crystal & symmetry & case & method & remark & electron affinity (EA) [eV] & experiment \\
\hline
Na3Ba3As2Bi & P-62m & (10-10) surface, 14.2 Å film & PBEsol & - & 1.85 & - \\
Tl$_{2}$GeF$_{6}$ (thallium hexafluorogermanate) & #225 & (110) surface, 9.0 Å slab & HSEsol & - & 2.72 & - \\
ordered CdSe$_{0.6}$Te$_{0.4}$(010) slab & #160 & 8.8 Å slab & AM05 & - & 3.90 & - \\
SiBiTe$_{3}$ & #162 & freestanding sheet, 1 layer thick & LDA & - & 4.02 & - \\
Sn$_{4}$GeS$_{5}$Se$_{5}$ & #8 & freestanding sheet, 2-layer & LDA & doubtful & 5.99 & - \\
InP (indium monophosphide) & - & (110) surface, 14.5 Å slab & HSE12s & - & 3.89 & electron affinity = 4.4 eV ((110) face, derived from the photoelectric threshold) \\
ordered Mg$_{0.5}$Cd$_{0.5}$Te(11$\bar{2}$0) slab & #160 & 11.4 Å slab & LDA & - & 3.86 & - \\
Rb3Na2AuSb2 & R-3m & (11-20) surface, 11.5 Å film & PBEsol & - & 2.27 & - \\
ordered Hg$_{0.5}$Zn$_{0.5}$Se(010) slab & #8 & 4.1 Å slab & r2SCAN+rVV10 & - & 3.87 & - \\
CuPtBiS3 & P212121 & (001) surface, 6.2 Å film & PBEsol & - & 4.70 & - \\
Mg$_{2}$MnI$_{6}$ & - & freestanding sheet & HSE06 & - & 2.86 & - \\
BaSrSeTe(11$\bar{2}$0) slab & #160 & 11.6 Å slab & HSE06 & - & 2.11 & - \\